Mo₁₀W [C2/m, No. 12] by PET-OMat-S (machine-learned potential) => incompressibility 251 GPa
Co₂Ni₂PbU [Imm2, No. 44] by AM05 => net magnetization 0.0 μB/atom
Hf₂Se₆Sn [C2/m, No. 12] by HSE06 hybrid DFT => calculated bandgap energy 1.0 eV
AsCrCu₅ [P4/mmm, No. 123] by PET-OMat-S (machine-learned potential) (remark: not the ground state; doubtful: it relaxed to a cell whose proportions differ from the given one's by over 8%) => lowest zone-center optical phonon frequency (negative if imaginary) 97.91 cm-1
L12 Ni3Sn [Pm-3m], +1.2% uniaxial strain along [001] by DFT (PBEsol) => atomic volume 12 Å³ per atom [observed: unstrained Ni3Sn (Pm-3m): volume = 13.03 Å³/atom (diffraction)]
Cd₄PbTe₅ [Imm2, No. 44] by DSH => calculated bandgap energy 2.1 eV
rock-salt ScSb [Fm-3m] by r2SCAN+D3(BJ)-ATM+SOC => density of states within about 0.2 eV of the Fermi energy 0.149 states/eV per atom
PdTa₆V₂ [Immm, No. 71] by r2SCAN meta-GGA => density of states within about 0.2 eV of the Fermi energy 0.832 states/eV per atom